First-principles data

Formula & Space group & System & Theory & Remark & Result & experiment \\
\hline
Na$_3$Cl$_2$I & P-6m2 & - & MACE-MPA-0+D3(BJ) (machine-learned potential) & - & ΔH$_f$ -1.8 eV atom⁻¹ & - \\
B2 LiMg & Pm-3m & at 1.5 GPa & revPBE & without LO-TO splitting & highest optical phonon frequency at Γ 333 cm-1 & - \\
YSc$_3$InN$_5$ & Cm & - & PBEsol & - & directionally averaged hole effective mass (harmonic mean) 0.527 m_e & - \\
MoRu & P-6m2 & +0.8% equibiaxial strain in (0001) & PBE & - & theoretical band gap 0.0 eV & unstrained Mo0.5Ru0.5 (alloy): band gap = 0 eV (a metal, no gap) \\
SnPb3Se2Te2 & Pm & - & PET-OMat-S (machine-learned potential) & doubtful: it includes the strain energy of another functional's geometry & ΔH$_f$ -0.4 eV atom⁻¹ & - \\
Mo$_2$Ni$_3$P & P6$_3$/mmc & - & PBE & - & net magnetic moment μ 0.1 μ_B/atom & - \\
YNi4Zn8 & I4/mmm & - & PBE & - & volume 14 Å³ per atom & - \\
VTaC$_2$ & I4$_1$/amd & +2% axial strain in the [100] direction & PET-OMat-S (machine-learned potential) & - & energy difference ΔE with respect to the unstrained lattice 6.379 meV per atom; applied uniaxial stress (σ > 0 for tension) 9.721 GPa & - \\
SnGeSiSe$_6$ & P2 & +0.8% equibiaxial strain in (100) & PBEsol+D3(BJ) & - & theoretical E$_g$^dir 0.195 eV & - \\
anhydrous cadmium sulfate & Cmcm & - & PBEsol & - & theoretical E$_g$^dir 3.577 eV & - \\
MnFePtNi & Pmm2 & - & RPBE & doubtful: it includes the strain energy of another functional's geometry & ΔH$_f$ -0.2 eV atom⁻¹ & - \\
MgSc$_2$GeO$_6$ & P2$_1$/c & - & rigid-ion Morse (force field) & - & lowest ω$_{opt}$(Γ) (< 0 if imaginary) 77.18 cm-1 & - \\
TiSi$_2$O$_6$ & C222 & +3% (001) biaxial strain, out-of-plane dimension fixed & PW91 & - & energy difference ΔE with respect to the unstrained lattice 19.29 meV per atom; average in-plane normal stress (+ tensile, − compressive) 6.483 GPa & - \\
KNbO3 & P4mm & +0.75% biaxial strain in the (001) plane & LDA & - & volume 13 Å³ per atom & unstrained KNbO3 (P4mm): volume = 12.98 Å³/atom (diffraction) \\
GeSb$_2$Te$_4$ & R-3m & +0.5% equibiaxial strain in (0001) & PBEsol & - & unit cell dimension a 4.267 Å; unit-cell parameter c 38.60 Å; ρ$_{calc}$ 6.764 g/cm³; nearest-neighbor distance averaged over all atoms 2.987 Å; shortest bond length from Te to its first coordination sphere 2.938 Å; maximum first-shell bond length around tellurium 3.246 Å & unstrained GeSb2Te4 (R-3m): a = 4.25, c = 41 Å (selected-area electron diffraction); unstrained GeSb2Te4 (stable, layered, R-3m): density = 6.467 g/cm³ (calculated from lattice parameters) \\
B1 HfN & - & 1.5 GPa & PBE & - & volume 12 Å³ per atom & HfN (Fm-3m) at ambient pressure: volume = 11.53 Å³/atom (diffraction) \\
MoTe$_2$ & P2$_1$/m & - & PBE+D3(BJ) & - & volume 24 Å³ per atom & MoTe2 (P63/mmc): volume = 24.96 Å³/atom (diffraction) \\
BiCuSeO & P4/nmm & -2% equibiaxial strain in (110) & LDA & doubtful: the gap is so narrow that the bands may be inverted & electron effective mass 0.14 m_e & - \\
ScCu$_2$GaO$_4$ & P-3m1 & - & SevenNet-l3i5 (machine-learned potential) & - & C$_{44}$ 24.87 GPa; Poisson's ratio from the Hill-averaged bulk and shear moduli 0.353; polycrystalline longitudinal sound velocity 6.322 km/s; S-wave velocity of the polycrystalline material 3.010 km/s; θ$_D$ from elastic constants 438.1 K & - \\
GaTe & - & 2D sheet & HSE06@PBE & - & theoretical band gap 2.1 eV & - \\
hexagonal LiZnSb & P6$_3$mc & 3 GPa & r2SCAN & - & volume change -4.910 % & - \\
TlCl & Fm-3m & - & PBE & - & unit cell dimension a 6.521 Å; ρ$_{calc}$ 5.745 g/cm³; nearest-neighbor distance averaged over all atoms 3.261 Å; shortest bond length from Tl to its first coordination sphere 3.261 Å; maximum first-shell bond length around thallium 3.261 Å & density = 6.37 g/cm³ (NaCl structure); TlCl (Fm-3m): a = 6.3 Å (film) \\
Bi$_3$InSe$_3$Te$_3$ & R3m & - & PET-OMat-S+D3(BJ) (machine-learned potential) & without LO-TO splitting & highest optical phonon frequency at Γ 163 cm-1 & - \\
WMoRuCo & Pmmm & - & PBEsol & - & ρ$_{calc}$ 13.46 g/cm³; nearest-neighbor distance averaged over all atoms 2.663 Å; unit cell dimension a 3.730 Å; b 3.801 Å; unit-cell parameter c 3.825 Å; average distance from the W site to its 12 nearest neighbors 2.677 Å & - \\
Hf$_2$N$_2$O & P-3m1 & - & r2SCAN & - & theoretical E$_g$^dir 2.557 eV & - \\
body-centered cubic Ir & - & - & PBEsol & - & volume 15 Å³ per atom & Ir (Fm-3m): volume = 14.15 Å³/atom (diffraction) \\
IrPt & R-3m & +3% equibiaxial strain in (10-10) & PBEsol & - & lowest ω$_{opt}$(Γ) (< 0 if imaginary) 94.86 cm-1 & - \\
CuZn & R-3m & - & LDA & - & density of states within about 0.2 eV of the Fermi energy 0.270 states/eV per atom & - \\
ZnTe & - & - & r2SCAN & - & unit cell dimension a 6.112 Å; ρ$_{calc}$ 5.613 g/cm³; nearest-neighbor distance averaged over all atoms 2.647 Å & a = 6.104 Å (300 K), density = 5.636 g/cm³ (300 K) \\
ZnFe$_2$Se$_4$ & Fd-3m & - & PET-OMat-S (machine-learned potential) & not the ground state & bulk modulus 66 GPa & - \\
Hf$_3$TiN$_4$ & Pm-3m & +3% equibiaxial strain in (001) & PBE & - & volume 12 Å³ per atom & - \\
ZnGaS$_2$Cl & P2/m & - & GLLB-SC & - & theoretical band gap 1.9 eV & - \\